Simulation summary

Task: estimate the HSE result for CdSiN2 in I-42d, no. 122 ((001) in-plane biaxial strain of +1.2%).
Answer: strain normal to the (001) plane -1.657 %

Q: What does HSE03 give for Al5Cu2Ag2Rh in Cm, no. 8?
A: The volume is 15.6 Å³ per atom.

Task: estimate the MACE-MPA-0 (machine-learned potential) result for Ru3ZrN4 in Cmmm, no. 65.
Answer: volume 10.5 Å³ per atom

Task: estimate the HSE12 result for Al5N3O3 in Pmm2.
Answer: computed band gap 5.50 eV

Q: What does WC give for BiInCu2Ni2 in P-6m2, no. 187?
A: The density of states within about 0.2 eV of the Fermi level is 0.317 states/eV per atom.

Q: What does SevenNet-0 (machine-learned potential) give for Cs2NbVS4 in P-6m2 (remark: without LO-TO splitting)?
A: The top optical phonon is 378 cm⁻¹.

Task: estimate the optB88-vdW result for SnMnAg2S4 in I-4, no. 82.
Answer: net moment 0.00 μB per atom

Task: estimate the r²SCAN result for CaB2O3F2 in P31m, no. 157 (in the unit cell of SrB2O3F2) (remark: doubtful).
Answer: hole mass (harmonic mean over directions) 1.741 m_e

Task: estimate the PET-OMat-S (machine-learned potential) result for Ga6CoLa in P4/mmm, no. 123.
Answer: lowest optical phonon at the zone centre (negative if imaginary) 64.21 cm⁻¹

Q: What does GGA-PBEsol give for Co5Sc4Mg in P4/mmm, no. 123 (in the unit cell of MgV4Co5) (remark: doubtful)?
A: The density of states within about 0.2 eV of the Fermi level is 0.351 states/eV per atom.

Task: estimate the WC result for SnPTe3 in Pm, no. 6 (Pm ordering, 67% unlike pairs).
Answer: density of states within about 0.4 eV of the Fermi level 0.361 states/eV per atom

Q: What does r²SCAN give for PbSi6C3Ge4 in R3m, no. 160?
A: The density of states within about 0.4 eV of the Fermi level is 0.090 states/eV per atom.

Task: estimate the MACE-MPA-0 (machine-learned potential) result for Pt4IrCo in Cmmm, no. 65.
Answer: volume 14.8 Å³ per atom

Task: estimate the r²SCAN result for Cr7Ge in Pm-3, no. 200.
Answer: volume 11.7 Å³ per atom

Task: estimate the GGA-PBEsol result for Ta5Ga3 in I4/mcm.
Answer: volume 16.3 Å³ per atom

Q: What does PET-OMat-S (machine-learned potential) give for AgCu3 in Pmmn, no. 59?
A: The energy of formation is 0.08 eV per atom.

Task: estimate the SOGGA result for Hg3Cd2S5 in R3m, no. 160 (uniaxial strain ε = -2.4% along [1-100]).
Answer: volume 24.8 Å³ per atom

Q: What does HSE06+BSE give for C10H16N2S2 in P-1, no. 2 (under an applied pressure of 1 GPa)?
A: The binding energy of the lowest direct exciton is 1.077 eV and the energy of the lowest bright exciton is 2.855 eV.

Task: estimate the AM05 result for Ni6FeHf in P4/mmm, no. 123.
Answer: density of states within about 0.2 eV of the Fermi level 0.551 states/eV per atom, spin polarisation near the Fermi level -31.18 % and largest spin moment on one atom 2.974 μB

Q: What does r²SCAN give for Hf3CaSr2O9 in Pm, no. 6?
A: The mean distance from the Hf site to its 6 nearest neighbours is 2.084 Å.

Q: What does SevenNet-0 (machine-learned potential) give for Pb3Ag7 in C2/m, no. 12?
A: The bulk modulus is 53 GPa.

Q: What does r²SCAN give for RhMgCa2O6 in R-3, no. 148?
A: The net moment is 0.30 μB per atom.

Task: estimate the r²SCAN result for AuLiH2S2 in Pm, no. 6 (under an applied pressure of 12 GPa).
Answer: hole mass (harmonic mean over directions) 0.335 m_e

Task: estimate the optB88-vdW result for RuO2 in P42/mnm.
Answer: volume 10.7 Å³ per atom
In experiments on it, the volume is 10.45 Å³/atom (diffraction).

Q: What does HSEsol give for Mg5CdSe6 in P3m1, no. 156?
A: The computed smallest direct gap is 2.643 eV.

Task: estimate the TM result for Al2B6N5P3 in P3m1, no. 156.
Answer: onset of strong absorption (10 per μm) 3.405 eV, reflectance at 589 nm 23.25 %, refractive index at 589 nm 2.862, extinction coefficient at 589 nm 0.032, refractive index at 193 nm 3.046 and extinction coefficient at 193 nm 1.520

Task: estimate the DFT-LDA result for orthorhombic SiSe2 ((001) in-plane biaxial strain of +1.5%) (remark: without LO-TO splitting).
Answer: top optical phonon 504 cm⁻¹
In experiments on unstrained SiSe2 (bulk chain structure of edge-sharing tetrahedra, Ibam), the highest zone-centre phonon is 515 cm⁻¹ (Raman).

Q: What does SG4 give for AlInAu6 in P4/mmm, no. 123?
A: The density of states within about 0.2 eV of the Fermi level is 0.318 states/eV per atom.

Task: estimate the GGA-PBEsol result for Al2Zr5C3 in R-3m, no. 166.
Answer: volume 16.2 Å³ per atom

Q: What does r²SCAN give for Al6N4PAs in P3m1 (on the lattice of Ga6N4PAs)?
A: The mean distance to the nearest neighbour is 2.016 Å and the mean distance from the Al site to its first shell of neighbours is 2.073 Å.

Task: estimate the MACE-MPA-0 (machine-learned potential) result for Ni3Cu3Mo4 in P3m1, no. 156.
Answer: volume 13.5 Å³ per atom

Q: What does MACE-MPA-0 (machine-learned potential) give for AlCo3Ti2 in Cmmm, no. 65 (remark: without LO-TO splitting)?
A: The top optical phonon is 329 cm⁻¹.